1. PtSe$_2$ (platinum selenide), sheet, keeping the PtS$_2$ lattice: HSE06@PBE electron affinity χ 4.12 eV
2. In$_5$GaN$_6$ (indium gallium nitride) in P31m, no. 157: PET-OMAD-S (machine-learned potential) ΔE$_f$ -0.10 eV atom⁻¹
3. zinc-blende CSn: PET-OMat-S (machine-learned potential) atomic volume 16.4 Å^3/atom
4. Sr$_2$TiNbO$_6$ (strontium titanium niobium oxide) in P4/mmm, no. 123: WC (remark: doubtful: it includes the strain energy of another functional's geometry) ΔE$_f$ -3.11 eV atom⁻¹
5. AgCl$_6$Cs$_2$In double perovskite, under uniaxial strain of +1% in the [111] direction: MACE-MPA-0+D3(BJ) (machine-learned potential) strain energy E$_s$ 0.252 meV per atom, uniaxial stress (tension positive) 0.274 GPa
6. orthorhombic tridymite (SiO2) in C2221, +1% uniaxial strain along [001]: MACE-MPA-0 (machine-learned potential) atomic volume 15.9 Å^3/atom [experiment: unstrained SiO2 (C2221): volume = 15.08 Å³/atom (diffraction)]
7. GaS (gallium sulfide), sheet, ε$_{biax}$ = +2.4% in plane: DFT (PBE) nearest-neighbor distance averaged over all atoms 2.388 Å, vertical distance between the top and bottom atoms 4.546 Å, minimum distance from S to its nearest neighbors 2.388 Å, longest S–neighbour distance in the first coordination sphere 2.388 Å
8. Ag-In compound AgIn in P$\bar{6}$m2, no. 187, (0001)-plane biaxial strain: +4.5%: PET-OMat-S (machine-learned potential) atomic volume 22.4 Å^3/atom
9. PtNiGe$_2$ (platinum nickel germanide) in Pmc2$_1$, no. 26, under uniaxial strain of -1% in the [100] direction: PET-OMat-S (machine-learned potential) atomic volume 15.2 Å^3/atom
10. ScCl$_3$ (scandium chloride) in R$\bar{3}$, no. 148: rVV10 atomic volume 25.7 Å^3/atom [experiment: volume = 26.11 Å³/atom (293 K, diffraction)]
11. CSi7 in Amm2, +0.5% uniaxial strain along [010]: GFN1-xTB (tight binding) density of electronic states g(E) within roughly 0.2 eV on either side of the Fermi level 0.131 states/eV per atom, strain energy E$_s$ 0.222 meV per atom, uniaxial stress (tension positive) 0.718 GPa
12. Ga3P2As in P3m1: DFT (PBE) bulk modulus K 71 GPa